Compound	Space group	System	Theory	Remark	Result	experimental value
TiPtAu	I4mm	-	PBEsol	without LO-TO splitting	highest optical phonon frequency at Γ 225 cm-1	-
LaRh₂NiB	#123	-	r2SCAN	-	ab-plane electron-phonon resistivity at 300 K 14.93 micro-ohm cm; phonon contribution to the c-axis resistivity at 300 K 24.73 micro-ohm cm; EPC constant λ 0.178; electron mean free path at 300 K 36.12 nm	-
CdZn₄O₅	#160	-	TPSS	-	theoretical bandgap 0.21 eV	-
Mg₃La₂Ag	#25	-	HSE06	-	theoretical bandgap 0.00 eV	-
KAgPCl₆	#5	-	PET-MAD-S 1.6 (machine-learned potential)	-	V/N 27.8 Å³/atom	-
Cd₅HgS₆	#156	-	PET-MAD-S 1.6 (machine-learned potential)	-	directionally averaged lattice thermal conductivity κL at 300 K 2.908 W m⁻¹ K⁻¹; 300 K lattice thermal conductivity (LTC) transverse to the c axis 3.578 W m⁻¹ K⁻¹; c-axis κ_lat at 300 K 1.566 W m⁻¹ K⁻¹; average κL at 300 K (isotopically pure) 2.991 W m⁻¹ K⁻¹	-
LaSeF	#186	-	DD-r2SCANH	-	theoretical lowest direct band-gap energy E_dir 4.515 eV	LaSeF (P4/nmm): band gap = 2.2 eV
L21 TiCu₂Al	-	(001) biaxial strain, ε = -0.8%	HSE06	-	density of states within about 0.2 eV of the Fermi energy 0.329 states/eV per atom; mean Fermi speed 6.561 10⁵ m/s; total energy per atom referenced to zero strain 0.665 meV atom⁻¹; ⟨σ∥⟩ (tension positive) -0.917 GPa	-
galena (PbS)	#225	-	r2SCAN	-	V/N 26.7 Å³/atom	volume = 26.06 Å³/atom (250 K, diffraction)
Pt4GaSn	P4/mmm	-	PBEsol	without LO-TO splitting	highest optical phonon frequency at Γ 247 cm-1	-
PbSnSSe	R3m	at 2 GPa	CAM-B3LYP	doubtful: the cell's symmetry or starting geometry may have kept it from a lower structure	V/N 27.0 Å³/atom	-
Sc₃NiAl₅	#189	-	r2SCAN-L	-	V/N 17.4 Å³/atom	-